With r²SCAN+rVV10, we obtain for rhombohedral perovskite cesium germanium bromide a formation energy of -1.24 eV/atom.
With r2SCAN, we obtain for orthorhombic Cu$_3$Er$_2$TlS$_5$ (No. 63) a formation energy of -1.29 eV/atom.
With r2SCAN, we obtain for trigonal Zn$_2$CaN$_2$ (No. 164) a formation energy of -0.55 eV/atom.
Calculations on orthorhombic NiBi$_2$O$_6$ (No. 58) with r²SCAN+U yield a formation energy of -1.03 eV/atom.
Calculations on orthorhombic barium metatantalate (No. 51) with r2SCAN yield a formation energy of -3.26 eV/atom.
Calculations on trigonal Ge$_5$As$_2$Te$_8$ (No. 164) with r²SCAN+rVV10 yield a formation energy of -0.01 eV/atom.
With r2SCAN, we obtain for monoclinic V$_4$SnO$_{12}$ (No. 5) a formation energy of -2.33 eV/atom.
With r2SCAN, we obtain for tetragonal Cu$_2$BiLaO$_2$S$_2$ (No. 99) a formation energy of -1.51 eV/atom.
With r²SCAN+U, we obtain for monoclinic FeK$_3$O$_3$ (No. 12) a formation energy of -1.64 eV/atom.
Calculations on cubic SnHfBa$_2$O$_6$ (No. 225) with r2SCAN yield a formation energy of -3.08 eV/atom.
Calculations on monoclinic AlGa$_2$Cu$_8$ (No. 12) with r2SCAN yield a formation energy of -0.12 eV/atom.
Calculations on Ca4SeS3 (P4/mmm) with r2SCAN yield a formation energy of -2.42 eV/atom.
Calculations on LiMnO4·3H2O (P63mc) with r²SCAN+rVV10 yield a formation energy of -1.27 eV/atom.
Calculations on C-type ytterbium disilicate with r2SCAN yield a formation energy of -3.30 eV/atom.
With r²SCAN+rVV10, we obtain for hexagonal rubidium magnesium chloride (No. 194) a formation energy of -2.31 eV/atom.
Calculations on orthorhombic SnBa$_3$O$_4$ (No. 31) with r2SCAN yield a formation energy of -2.45 eV/atom.
Calculations on Pb2LuAl3O8 (Pn-3m) with r2SCAN yield a formation energy of -2.78 eV/atom.
Calculations on monoclinic NbGa$_5$La$_3$O$_{14}$ (No. 5) with r2SCAN yield a formation energy of -2.75 eV/atom.
Calculations on orthorhombic TiZrCuO$_5$ (No. 19) with r2SCAN yield a formation energy of -2.81 eV/atom.
With r2SCAN, we obtain for monoclinic gadolinium hafnate (No. 12) a formation energy of -3.68 eV/atom.
With r²SCAN+rVV10, we obtain for monoclinic SnPtS$_4$ (No. 10) a formation energy of -0.50 eV/atom.
With r²SCAN+U, we obtain for pyrophanite (MnTiO3) (R-3) a formation energy of -2.84 eV/atom. As measured, MnTiO3 (R-3) has a formation enthalpy of -1359 kJ/mol (298 K, Kubaschewski's thermochemical tables).
With r2SCAN, we obtain for Mg3ZnO4 (R-3m) a formation energy of -2.61 eV/atom.
With r2SCAN, we obtain for triclinic BaGeB$_2$Se$_6$ (No. 1) a formation energy of -0.72 eV/atom.